We ran DFT (LDA) on ordered Cd₀.₅Zn₀.₅S₀.₅Se₀.₅ (space group P3m1) and found that its hole effective mass (harmonic mean over directions) is 0.260 m_0.

We ran DFT-PBEsol on wurtzite aluminum nitride (-1% biaxial strain in the (0001) plane) (remark: doubtful) and found that its hole effective mass (harmonic mean over directions) is 0.760 m_0.

When layered LCO (space group R3̄m) (-3% biaxial strain in the (10-10) plane) is calculated with PBEsol+U (remark: doubtful), the hole effective mass (harmonic mean over directions) is 3.369 m_0.

When HfNiGe (space group F4̄3m) is calculated with DFT-PBE, the hole effective mass (harmonic mean over directions) is 0.501 m_0, the G_H is 81.77 GPa, the Young's modulus (Voigt–Reuss–Hill average) is 206.0 GPa, the elastic stiffness coefficient c11 is 245.9 GPa and the elastic stiffness coefficient c12 is 91.35 GPa.

We ran DFT-PBEsol on GaAl3As4 (space group I-42m) and found that its hole effective mass (harmonic mean over directions) is 0.196 m_0.

We ran DFT-PBE on tetragonal PTO (space group P4mm) (at 5 GPa) and found that its hole effective mass (harmonic mean over directions) is 0.474 m_0.

Experiment gives ZnS (P63mc) at ambient pressure a hole mass of 0.49 m_e (in the basal plane, top). We ran DFT-r2SCAN on wurtzite ZnS (space group P63mc) (at 2.5 GPa) and found that its hole effective mass (harmonic mean over directions) is 0.478 m_0.

When B3 beryllium telluride (-2% uniaxial strain along [111]) is calculated with mBJ, the hole effective mass (harmonic mean over directions) is 0.324 m_0.

We ran DFT-PBE on ordered Mg₀.₅Hg₀.₅Se (space group P3m1) and found that its hole effective mass (harmonic mean over directions) is 0.127 m_0.

We ran DFT-PBEsol on beta-strontium cyanamide (-1.6% biaxial strain in the (0001) plane) and found that its hole effective mass (harmonic mean over directions) is 0.845 m_0, its total energy per atom referenced to zero strain is 2.682 meV atom⁻¹ and its average in-plane normal stress (+ tensile, − compressive) is -1.489 GPa.

We ran DFT-PBEsol on CuAu-ordered In₀.₅Ga₀.₅P and found that its hole effective mass (harmonic mean over directions) is 0.160 m_0, its G_H is 40.48 GPa, its Young's modulus (Voigt–Reuss–Hill average) is 102.9 GPa, its highest zone-center phonon frequency of the computed cell is 340.4 cm^-1, its energy of mixing ΔE_mix (reference states: InP and GaP, both in space group F4̄3m) is 24.39 meV atom⁻¹ and its Poisson's ratio ν_H in the Hill approximation is 0.271.

When ordered Cs₀.₂₅K₀.₇₅Cl (space group Pm3̄m) is calculated with DFT-PBEsol (remark: doubtful), the hole effective mass (harmonic mean over directions) is 1.187 m_0.

We ran DFT-PBE on Sr2ZnN2 (space group I4/mmm) (remark: doubtful) and found that its hole effective mass (harmonic mean over directions) is 0.801 m_0.

We ran rev-vdW-DF2 on ScCuS₂ (space group P3m1) (-0.8% uniaxial strain along [0001]) and found that its hole effective mass (harmonic mean over directions) is 0.498 m_0, its total energy per atom referenced to zero strain is 0.482 meV atom⁻¹ and its σ (uniaxial, tension positive) is -1.046 GPa.

When ordered Mg₀.₅Zn₀.₅Se (space group P3m1) (+1% biaxial strain in the (0001) plane) is calculated with DFT-PBEsol, the hole effective mass (harmonic mean over directions) is 0.331 m_0, the total energy per atom referenced to zero strain is 1.325 meV atom⁻¹ and the average in-plane normal stress (+ tensile, − compressive) is 0.937 GPa.

When hafnium oxysulfide (space group P2₁3) is calculated with DFT (LDA), the hole effective mass (harmonic mean over directions) is 0.580 m_0.

When antifluorite rubidium selenide (space group Fm3̄m) (at 0.5 GPa) is calculated with PBE+D3 (remark: doubtful), the hole effective mass (harmonic mean over directions) is 2.288 m_0.

We ran TPSS on cubic mercuric fluoride (at 6 GPa) and found that its hole effective mass (harmonic mean over directions) is 2.244 m_0.

When platinum(II) sulfide (space group P4₂/mmc) (-0.75% uniaxial strain along [001]) is calculated with DFT-PBE, the hole effective mass (harmonic mean over directions) is 0.436 m_0, the total energy per atom referenced to zero strain is 0.603 meV atom⁻¹ and the σ (uniaxial, tension positive) is -1.353 GPa.

When vacancy-ordered double perovskite Cs2SnCl6 (space group Fm-3m) (at 6 GPa) is calculated with DFT-PBEsol (remark: doubtful), the hole effective mass (harmonic mean over directions) is 1.010 m_0.

When ordered Mg₀.₅Cd₀.₅Te (space group P4̄m2) is calculated with DFT-PBE, the hole effective mass (harmonic mean over directions) is 0.283 m_0 and the energy of mixing ΔE_mix (reference states: CdTe and MgTe, both in space group F4̄3m) is 2.590 meV atom⁻¹.

When rocksalt strontium telluride (space group Fm3̄m) (-0.8% biaxial strain in the (001) plane) is calculated with WC, the hole effective mass (harmonic mean over directions) is 0.324 m_0, the total energy per atom referenced to zero strain is 1.679 meV atom⁻¹ and the average in-plane normal stress (+ tensile, − compressive) is -0.800 GPa.

When hieratite (potassium fluorosilicate) is calculated with DFT-PBEsol (remark: doubtful), the hole effective mass (harmonic mean over directions) is 5.436 m_0.

We ran DFT (LDA) on YGaN₂ (space group P3m1) (remark: doubtful) and found that its hole effective mass (harmonic mean over directions) is 5.914 m_0.